First-principles data

With PBEsol+U, we obtain for IIrO6Sr (space group #149) (remark: without LO-TO splitting) a highest zone-center phonon frequency of 667 cm⁻¹.

Calculations on K2Li2O4Pt (space group #12) with r2SCAN (remark: without LO-TO splitting) yield a highest zone-center phonon frequency of 714 cm⁻¹.

Calculations on Cu2Sc3Zn (space group #123) (+1% uniaxial strain along [110]) with HSE06 (remark: without LO-TO splitting) yield a highest zone-center phonon frequency of 239 cm⁻¹.

Calculations on AuLaO2 (space group #166) (+0.5% biaxial strain in the (0001) plane) with MACE-MPA-0 (machine-learned potential) (remark: without LO-TO splitting) yield a highest zone-center phonon frequency of 588 cm⁻¹.

Calculations on CIn2O (space group #115) with PBEsol (remark: without LO-TO splitting) yield a highest zone-center phonon frequency of 607 cm⁻¹.

Calculations on Pt4S2Se5Te (space group P3m1) (+1.5% biaxial strain in the (0001) plane) with rVV10 (remark: without LO-TO splitting) yield a highest zone-center phonon frequency of 275 cm⁻¹.

With EAM (force field), we obtain for Pt4AgTiCu4 (space group Pmmm) (-4.5% biaxial strain in the (100) plane) (remark: doubtful: it relaxed to a cell whose proportions differ from the given one's by over 8%; without LO-TO splitting) a highest zone-center phonon frequency of 290 cm⁻¹.

Calculations on InLiSeTe (space group #160) with PET-OMat-S (machine-learned potential) (remark: without LO-TO splitting) yield a highest zone-center phonon frequency of 317 cm⁻¹.

Calculations on AlCu2InOSe3 (space group #1) with PBEsol (remark: without LO-TO splitting) yield a highest zone-center phonon frequency of 643 cm⁻¹.

With SevenNet-0 (machine-learned potential), we obtain for Ni4PdW (space group #216) (remark: without LO-TO splitting) a highest zone-center phonon frequency of 409 cm⁻¹.

Calculations on Br2CdFTl (space group #11) with vdW-DF-cx (remark: without LO-TO splitting) yield a highest zone-center phonon frequency of 326 cm⁻¹.

Calculations on ordered MgSe0.25Te0.75 (space group #121) (+0.8% biaxial strain in the (001) plane) with r2SCAN (remark: without LO-TO splitting) yield a highest zone-center phonon frequency of 290 cm⁻¹.

Calculations on LiAuP2 (space group C2/m) with PET-MAD-S 1.6 (machine-learned potential) (remark: without LO-TO splitting) yield a highest zone-center phonon frequency of 469 cm⁻¹.

Calculations on BiNa2O6Ta (space group #146) with r2SCAN (remark: without LO-TO splitting) yield a highest zone-center phonon frequency of 827 cm⁻¹.

Calculations on ordered Cd0.8Hg0.2Se (space group #160) (at 2 GPa) with Stillinger-Weber (force field) (remark: without LO-TO splitting) yield a highest zone-center phonon frequency of 266 cm⁻¹.

Calculations on B6Mo2Ti3W (space group #5) with PBEsol (remark: without LO-TO splitting) yield a highest zone-center phonon frequency of 730 cm⁻¹.

With PBEsol, we obtain for indium vanadate (space group #216) (on the lattice of InTaO4) (remark: without LO-TO splitting) a highest zone-center phonon frequency of 844 cm⁻¹. As measured, unstrained InVO4 (Cmcm) has a highest zone-centre phonon of 918 cm⁻¹ (Raman).

With PET-OMAD-S (machine-learned potential), we obtain for Co2CuNb (space group #225) (-1.5% biaxial strain in the (001) plane) (remark: without LO-TO splitting) a highest zone-center phonon frequency of 241 cm⁻¹.

With HSE06, we obtain for TiZnZr4 (space group #123) (remark: without LO-TO splitting) a highest zone-center phonon frequency of 194 cm⁻¹.

With PET-OMAD-S (machine-learned potential), we obtain for HfPt3Zn3Zr2 (space group #38) (remark: without LO-TO splitting) a highest zone-center phonon frequency of 210 cm⁻¹.

With PBEsol, we obtain for V2Ni (space group Fmmm) (remark: without LO-TO splitting) a highest zone-center phonon frequency of 292 cm⁻¹.

With vdW-DF2, we obtain for Cl6GeSbTl (space group #149) (remark: doubtful: it relaxed to a cell whose proportions differ from the given one's by over 8%; without LO-TO splitting) a highest zone-center phonon frequency of 236 cm⁻¹.

With PBEsol, we obtain for CaGa2O7P2 (space group #155) (on the lattice of CaGa2As2O7) (remark: without LO-TO splitting) a highest zone-center phonon frequency of 990 cm⁻¹.

With PBEsol+U, we obtain for ordered Cd0.5Hg0.5O (space group #194) (remark: without LO-TO splitting) a highest zone-center phonon frequency of 711 cm⁻¹.